Simulation summary

With PBEsol, we obtain for Th2Ag (I4/mcm) a C33 of 117.1 GPa, a C44 of 35.56 GPa, a ν_VRH of 0.341, a v_L (polycrystal) of 3.207 km/s, a polycrystalline shear wave velocity of 1.577 km/s and a Debye temperature Θ_D from the average sound velocity of 176.2 K.
With PBE, we obtain for w-boron nitride (P6_3mc) (ε_[11-20] = -2.4%, uniaxial) a static dielectric constant ε_0 of 6.8. Experiment gives unstrained BN (phase not stated) a static permittivity of 7.1.
With rigid-ion Morse (force field), we obtain for GeSiO4 (P21/c) (+2.25% uniaxial strain along [001]) a total energy per atom referenced to zero strain of 4.795 meV/atom and a stress along the uniaxial loading direction (positive for tension) of 7.664 GPa.
Calculations on cubic lutetium stannate (Fd-3m) with MACE-MPA-0 (machine-learned potential) yield a v_L (polycrystal) of 6.434 km/s, a polycrystalline shear wave velocity of 3.562 km/s and a Debye temperature Θ_D from the average sound velocity of 508.6 K.
With PBEsol, we obtain for orthorhombic GeMnS2 (Pmmm) a total magnetic moment per atom of 0.00 μ_B/atom.
With PBEsol+D3(BJ), we obtain for B2 AgMg (Pm-3m) (pressure: 4 GPa) a volume per atom of 16.0 Å^3/atom. In experiments on AgMg (Pm-3m) at ambient pressure, the volume is 16.85 Å³/atom (diffraction).
With LDA, we obtain for tetragonal ordered MgTe0.5S0.5 (P-4m2) an average electron effective mass of 0.22 m0.
With PET-OMat-S (machine-learned potential), we obtain for TaNbP2 (Pmm2) a lowest zone-centre optic mode frequency (negative when imaginary) of 81.06 cm^-1.
With MACE-MPA-0+D3(BJ) (machine-learned potential), we obtain for TaNbO5 (Pmm2) a volume per atom of 14.2 Å^3/atom.
With PBE+D3(BJ), we obtain for HfTaSSe3 (P3m1) (on the lattice of HfVSSe3) an electronic density of states near the Fermi level (within about 0.4 eV) of 0.338 states/eV per atom.
With PBEsol, we obtain for cubic rhenium trioxide ((110) plane strained biaxially by +1.5%, remaining dimensions unchanged) (remark: without LO-TO splitting) a highest Γ-point phonon frequency of 679 cm^-1.
With SevenNet-l3i5 (machine-learned potential), we obtain for Na2ZnO2 (P21/c) a volume per atom of 13.7 Å^3/atom.
Calculations on monoclinic C2SiW (Pm) with PET-OMAD-S (machine-learned potential) yield a G_VRH of 86.44 GPa, a Young's modulus (Voigt–Reuss–Hill average) of 230.1 GPa, a ν_VRH of 0.331, a v_L (polycrystal) of 6.358 km/s, a polycrystalline shear wave velocity of 3.196 km/s and a Debye temperature Θ_D from the average sound velocity of 471.7 K.
Calculations on rhombohedral BaFe2NbO6 (R3) with SevenNet-0 (machine-learned potential) yield a lowest zone-centre optic mode frequency (negative when imaginary) of 100.2 cm^-1.
With PBE, we obtain for tetragonal chromium nitride (I4/mmm) (ε_[110] = -0.8%, uniaxial) a volume per atom of 8.8 Å^3/atom. Experimentally, unstrained CrN (Fm-3m) has a volume of 8.92 Å³/atom (diffraction).
With PBEsol, we obtain for orthorhombic ordered Ti0.5Hf0.5O2 (Cmmm) (in the SnHfO4 lattice) a lowest zone-centre optic mode frequency (negative when imaginary) of -275.9 cm^-1, an orientationally averaged electronic relative permittivity ε_r,∞ of 6.393 and a polarization-averaged long-wavelength refractive index of 2.528. Experiment gives Ti0.5Hf0.5O2 (orthorhombic, Pbcn) a refractive index of 2.08 (film, at 550 nm, as deposited, XPS Hf:Ti 0.48:0.52).